Computed values

r2SCAN+rVV10 run on LaOsI (P-3m1) finished: volume per atom = 31.6 Å³ per atom
r2SCAN+D3 run on krypton dichloride (Ibam) finished: volume per atom = 36.7 Å³ per atom
r2SCAN+rVV10 run on ZrTeI (P-1) finished: volume per atom = 33.0 Å³ per atom
r²SCAN run on IrZrGe (Pnma) finished: volume per atom = 16.8 Å³ per atom
r2SCAN+rVV10 run on thallous arsenate (P-3) finished: volume per atom = 20.0 Å³ per atom
r2SCAN+rVV10 run on AlGaHgSe₄ (I-4) finished: volume per atom = 25.3 Å³ per atom
r²SCAN run on ReSc₆Te₂ (P-62m) finished: volume per atom = 22.5 Å³ per atom
r²SCAN run on Th₂As₂O (P2₁/c) finished: volume per atom = 23.2 Å³ per atom
r2SCAN+rVV10 run on NaB3O5 (C2) finished: volume per atom = 10.1 Å³ per atom; vs experiment: NaB3O5 (P21/c): volume 11.12 Å³/atom (diffraction)
r²SCAN run on Hg₂LiNaSb₂ (P-4m2) finished: volume per atom = 26.5 Å³ per atom
rev-vdW-DF2 run on ZrPI (C2/m) finished: volume per atom = 27.2 Å³ per atom
r2SCAN+rVV10 run on half-Heusler IrZrSb finished: volume per atom = 20.9 Å³ per atom
r2SCAN+rVV10 run on SnPb₂F₆ (P2₁/m) finished: volume per atom = 16.4 Å³ per atom
r2SCAN+rVV10 run on CaCs₂GeBr₆ (Fm-3m) finished: volume per atom = 35.0 Å³ per atom
r²SCAN run on Cu₂MnP₂ (P-3m1) finished: volume per atom = 14.4 Å³ per atom
r²SCAN run on ZrMgLa₂O₆ (R-3) finished: volume per atom = 13.2 Å³ per atom
r²SCAN run on AlMgLa₃S₇ (P6₃) finished: volume per atom = 23.2 Å³ per atom
r2SCAN+rVV10 run on SrCsAs (P4/nmm) finished: volume per atom = 40.5 Å³ per atom
GGA-PBE run on Zn₂Au₄Na (I4/mmm) finished: volume per atom = 18.3 Å³ per atom
r²SCAN run on Ta9O21(PO4) (P4/n) finished: volume per atom = 13.3 Å³ per atom
r2SCAN+rVV10 run on PdHgCl₆ (P4₂/m), non-spin-polarized finished: volume per atom = 23.3 Å³ per atom
r2SCAN+rVV10 run on Lu7Ni2Te2 (Imm2) finished: volume per atom = 24.0 Å³ per atom; vs experiment: volume 24.54 Å³/atom (diffraction)
r²SCAN run on Pt₂YLaSi₂ (P-6m2) finished: volume per atom = 20.9 Å³ per atom
r2SCAN+rVV10 run on wurtzite aluminium nitride finished: volume per atom = 10.4 Å³ per atom; vs experiment: volume 10.43 Å³/atom (diffraction)